DFT-HSE06 run on monoclinic thallium gallium selenide finished: theoretical VBM–CBM gap = 2.18 eV; vs experiment: band gap = 1.95 eV (monoclinic, indirect)
DFT (LDA) run on CsCl-type cobalt monoaluminide finished: a-axis lattice constant = 2.794 Å; vs experiment: a = 2.862 Å (CsCl type)
revPBE+D3 run on 1T-germanium(II) iodide finished: a-axis lattice constant = 4.189 Å, unit-cell edge length c = 6.789 Å; vs experiment: a = 4.249 Å (CdI2 type)
optB86b-vdW run on Ni2MnGa intermetallic (space group Fm-3m, no. 225) finished: atomic volume = 11.9 Å^3/atom
PBEsol, at 300 K with vibrations, on the crystal relaxed again in that run on tetragonal spinel trimanganese tetroxide finished: atomic volume = 10.8 Å^3/atom; vs experiment: volume = 11.21 Å³/atom (diffraction)
vdW-DF3-opt2 run on cubic indium(III) phosphide (space group F-43m, no. 216) finished: single-crystal elastic constant C33 = 89.1 GPa, single-crystal elastic constant C44 = 41.1 GPa, single-crystal elastic constant C66 = 41.1 GPa; vs experiment: C44 = 44.2 GPa (zinc-blende, single crystal, 298 K, average of three measurements, ultrasound velocity)
HSE06+D3 run on zircon-type lutetium vanadate (remark: without LO-TO splitting) finished: ω_max(Γ) = 963 cm^-1; vs experiment: highest zone-centre phonon = 901 cm⁻¹ (Raman)
revPBE run on cubic scandium trifluoride finished: atomic volume = 17.2 Å^3/atom; vs experiment: volume = 16.15 Å³/atom (300 K, diffraction)
SCAN run on Pb2Nb2O3(SeO3)4 (space group C2/c, no. 15) finished: ΔEf = -1.59 eV per atom
DFT-PBEsol run on Co3Al2Si3O12 (space group Ia-3d, no. 230) finished: ΔEf = -2.19 eV per atom
rev-vdW-DF2 run on cesium lutetium sulfide (CsLu7S11) (space group Cmce, no. 64) finished: a-axis lattice constant = 15.147 Å, b-axis length = 13.303 Å, unit-cell edge length c = 18.697 Å; vs experiment: a = 15.228, b = 13.357, c = 18.777 Å (293 K, diffraction, on the paper's own axes)
rVV10 run on GdAlO3 perovskite (space group Pnma) finished: a-axis lattice constant = 5.382 Å, b-axis length = 7.531 Å, unit-cell edge length c = 5.306 Å; vs experiment: a = 5.29, b = 7.44, c = 5.25 Å (powder XRD, on the paper's own axes)